DFT results

crystal & space group & case & expt. & method & remark & result \\
\hline
ordered HgS₀.₂₅Se₀.₅Te₀.₂₅ & R3m & - & - & r²SCAN & - & E_form -0.21 eV atom⁻¹ \\
alpha-VIr & Cmmm & - & - & BEEF-vdW & - & computed band gap 0.00 eV \\
Cs2 Pb2 S2 Se2 Sr1 & C2/m & - & - & PET-MAD-S 1.6+D3(BJ) (machine-learned potential) & - & lowest Γ-point phonon frequency excluding acoustic modes (imaginary reported as negative) 25.95 cm^-1 \\
WMo2Se2Te4 & P-6m2 & - & - & r2SCAN+rVV10 & without LO-TO splitting & highest phonon wavenumber at q = 0 (without LO–TO splitting) 297 cm^-1 \\
orthorhombic platinum monogermanide & - & - & - & PBEsol & - & density of electronic states g(E) within roughly 0.4 eV on either side of the Fermi level 0.271 states/eV per atom; maximum phonon frequency at Γ (simulation cell) 250.6 cm^-1 \\
RbN₃ (rubidium azide) & R3̄m & on the lattice of KN3 & - & mBJ & - & computed minimum direct band gap 5.892 eV \\
Co2 Ge2 Lu1 & Fmmm & - & - & MS-PBEl & - & computed band gap 0.00 eV \\
ordered Y₂S₂.₅Te₀.₅ & C2/m & - & - & PBEsol & - & lowest Γ-point phonon frequency excluding acoustic modes (imaginary reported as negative) 54.86 cm^-1 \\
ZnZrF6 & R-3 & -0.8% uniaxial strain along [0001] & - & PBEsol & - & strain energy per atom 0.154 meV atom⁻¹; uniaxial stress (tension positive) -0.378 GPa \\
lithium niobite (LiNbO₂) & - & +1% uniaxial strain along [11-20] & unstrained LiNbO2 (P63/mmc): volume 9.66 Å³/atom (diffraction) & PET-MAD-S 1.6+D3(BJ) (machine-learned potential) & - & volume per atom 9.4 Å3/atom \\
Ba2Cu2CoO2S2 & I4/mmm & - & - & PBEsol & without LO-TO splitting & highest phonon wavenumber at q = 0 (without LO–TO splitting) 497 cm^-1 \\
YClIBr & C2 & - & - & r2SCAN+D3(BJ) & - & E_form -2.31 eV atom⁻¹ \\